Simulation summary

According to HSE03, BaAuInGe$_{2}$ in I$\bar{4}$m2 has a calculated VBM–CBM gap of 0.0 eV.

At the HSE level, Ta$_{2}$SiGe in P2/m shows a lowest zone-center optical phonon frequency (negative if imaginary) of -92.24 cm-1.

According to HSE, Cd$_{3}$Al$_{3}$Sb$_{3}$SO$_{2}$ in Cm has a calculated VBM–CBM gap of 0.0 eV.

As measured, unstrained MgAl2O4 (Fd-3m) has a volume of 9.45 Å³/atom (diffraction). At the MACE-MPA-0 (machine-learned potential) level, MgAl2O4 spinel in Fd-3m (+2% uniaxial strain along [110]) shows an atomic volume of 10 Å^3/atom.